GFN1-xTB (tight binding) run on GeSiC2 (R3m), at 15 GPa finished: mean atomic volume = 11 Å³ per atom
DFT-r2SCAN run on MgPt₂Sc₂ (Immm, no. 71) finished: mean atomic volume = 19 Å³ per atom
DFT-HSE06 run on Cr₅Ti (C2/m, no. 12), under biaxial strain of -2.4% in the (010) plane finished: mean atomic volume = 12 Å³ per atom
optB88-vdW run on MgPPt₅ (P4/mmm, no. 123) finished: mean atomic volume = 16 Å³ per atom
Stillinger-Weber (force field) run on CdHg₃SSe₂Te (Cm, no. 8) finished: mean atomic volume = 29 Å³ per atom
LC-ωPBE run on zinc(II) selenide (R3m, no. 160), under biaxial strain of +2% in the (0001) plane finished: mean atomic volume = 23 Å³ per atom; vs experiment: unstrained ZnSe (F-43m): volume = 22.76 Å³/atom (diffraction)
DFT-HSE06 run on NbRuPtPd (Pmmm) finished: mean atomic volume = 15 Å³ per atom
DFT-HSE06 run on Pd4Ni (I4/mmm), -2% uniaxial strain along [110] finished: mean atomic volume = 14 Å³ per atom
DFT-r2SCAN run on lanthanum orthoarsenate (I4₁/amd, no. 141) finished: mean atomic volume = 15 Å³ per atom
r2SCAN+SOC run on CdGaZr₄ (I422, no. 97), -1% [110] uniaxial strain finished: mean atomic volume = 21 Å³ per atom
HSE12s run on anti-CdCl2-type yttrium hypocarbide, under biaxial strain of -0.8% in the (0001) plane finished: mean atomic volume = 23 Å³ per atom; vs experiment: unstrained Y2C (R-3m): volume = 22.71 Å³/atom (diffraction)
DFT-PBEsol run on Ga₃InPSb₃ (P3m1, no. 156), -1% [11̄00] uniaxial strain finished: mean atomic volume = 28 Å³ per atom
DFT (LDA) run on NaO₄Se (P1̄, no. 2) finished: mean atomic volume = 13 Å³ per atom
rVV10 run on BiMoSb (I4/mmm, no. 139) finished: mean atomic volume = 26 Å³ per atom
DFT-PBEsol run on In3P2As (C2/m) finished: mean atomic volume = 26 Å³ per atom
DFT-r2SCAN run on Mo₂N₃Ta (R32, no. 155) finished: mean atomic volume = 10 Å³ per atom
MS-PBEl run on C₃Lu₂N₆ (R3̄c, no. 167) (remark: doubtful: the cell isn't fully relaxed) finished: mean atomic volume = 16 Å³ per atom; vs experiment: volume = 15.13 Å³/atom (293 K, diffraction)
DFT-PBEsol run on AsCuGa₂Se₂ (I4̄m2, no. 119) finished: mean atomic volume = 22 Å³ per atom
DFT-r2SCAN run on Li₃NbS₃Te (R3m, no. 160) finished: mean atomic volume = 30 Å³ per atom
DFT-HSE06 run on AuCuAl (Ama2) finished: mean atomic volume = 15 Å³ per atom
r2SCAN+D3(BJ)-ATM run on F₆GaLu (R3̄, no. 148) finished: mean atomic volume = 14 Å³ per atom
MS-B86bl run on Li5AgCu4 (Cmmm) finished: mean atomic volume = 14 Å³ per atom
DFT-r2SCAN run on AgN₂P (I4̄2d, no. 122), under an applied pressure of 12 GPa finished: mean atomic volume = 10 Å³ per atom
SevenNet-0 (machine-learned potential) run on Ga₃InP₂Sb₂ (Amm2, no. 38) finished: mean atomic volume = 27 Å³ per atom